Benchmark for AgHgSI (Pmma)

Volume
- calculated, BEEF-vdW: 32.05 Å³/atom
- calculated, DFT-r2SCAN: 29.87 Å³/atom
- calculated, HSE06+D3: 28.05 Å³/atom
- calculated, r2SCAN+D4: 29.19 Å³/atom
- calculated, AM05: 28.87 Å³/atom
- calculated, DFT-HSE06: 30.49 Å³/atom
- calculated, PET-OMat-S (machine-learned potential): 30.93 Å³/atom
- calculated, r2SCAN+rVV10: 28.69 Å³/atom
- calculated, DFT-PBE: 30.78 Å³/atom
- lab: 29.06 Å³/atom (diffraction)